DFT results

With r2SCAN+rVV10, we obtain for Cd1 Po1 [F-43m, cubic] a closest Cd–Po contact distance of 2.90 Å.
Calculations on lithium bismuth iodide (LiBiI₄) [P2/m, monoclinic] with r2SCAN+rVV10 yield an electron effective mass parallel to the layers of 0.33 m_0, a density of states effective mass for electrons of 0.51 m_0, a 300 K effective density of conduction-band states NC of 9.1e+18 cm⁻³, a gap to the next-higher conduction band of 0.58 eV, a mh* of 0.96 m_0 and an in-plane hole mass of 1.0 m_0.
With r²SCAN, we obtain for sodium strontium ruthenium oxide (NaSrRuO₄) [I4mm, tetragonal] a formation energy from the elements of -1.9 eV/atom.
Calculations on lithium holmium erbium selenide (Li₃HoEr₂Se₆) [C2/m, monoclinic] with r²SCAN yield a volume per atom of 23 A^3/atom.
Calculations on Sr3Pd3Al2 [Pnma] with r²SCAN yield a per-atom electron population of the occupied Pd(4d) states of 9.5, an occupied Pd 4d band center relative to the Fermi level of -3.12 eV, a per-atom electron population of the occupied Al(3p) states of 2.5 and an occupied Al 3p band center relative to the Fermi level of -2.15 eV.
With r²SCAN, we obtain for intermetallic SrIrGa₂ [Cmcm, orthorhombic] a density of states at the Fermi energy including spin-orbit interaction of 0.46 per eV per atom.
Calculations on Br1 Cl1 Fe1 O2 Pb2 [Cm, monoclinic] with r2SCAN+U+rVV10 yield a hull distance of 0.0 meV per atom, a density of 7.09 g/cm3 and a ΔHf (incl. SOC) of -1.294 eV/atom.
Calculations on uranium ruthenium hydride (URuH₆) [R-3m, rhombohedral] with HSE yield a calculated minimum direct band gap of 2.42 eV.
With r2SCAN+rVV10, we obtain for Cl1 N1 Si1 [Pca2₁, orthorhombic] a principal EFG component Vzz at the Cl site of 18.9 ×10²¹ V/m², an asymmetry parameter of the electric field gradient at Cl of 0.09, a magnitude of CQ(Cl) of 37.4 MHz and a highest zero-field quadrupole resonance frequency of the Cl nuclei of 18.7 MHz.
Calculations on potassium barium cadmium oxide (K₂BaCd₂O₄) [C2/m, monoclinic] with HSE yield a calculated minimum direct band gap of 2.77 eV and a calculated band-gap energy (incl. SOC) of 2.75 eV.
Calculations on cadmium palladium oxide (CdPd₃O₄) [Pm-3n, cubic] with r²SCAN yield a reflectivity (450 nm) of 35 %, a reflectivity (550 nm) of 34 %, a reflectivity (633 nm) of 43 % and a reflectivity (650 nm) of 45 %.
Calculations on iridium zinc boride (Ir₂Zn₂B) [P4/mbm, tetragonal] with r²SCAN yield a volume per atom of 13 A^3/atom. In the lab, Ir2Zn2B (Cmcm) shows a volume of 12.73 Å³/atom (diffraction).
Calculations on intermetallic Mg₄Rh₅Sn [P4/mmm, tetragonal] with r²SCAN yield a Rh 4d contribution to N(EF) in states per eV per Rh atom of 0.42, a Sn 5s contribution to N(EF) in states per eV per Sn atom of 0.011 and a Sn 5p contribution to N(EF) in states per eV per Sn atom of 0.15.
With r²SCAN, we obtain for intermetallic U₄PdGa₁₂ [Im-3m, cubic] a mean Bader charge on uranium atoms of 1.26 e, a mean Bader charge on palladium atoms of -0.79 e and a mean Bader charge on gallium atoms of -0.36 e.
Calculations on Cs3RbMg2Br8 [P-3m1] with r2SCAN+rVV10 yield a magnitude of CQ(Mg) of 5.20 MHz and a highest zero-field quadrupole resonance frequency of the Mg nuclei of 1.56 MHz.
With r²SCAN, we obtain for intermetallic AgGa [Pmmn, orthorhombic] a formation energy from the elements of 0.0 eV/atom.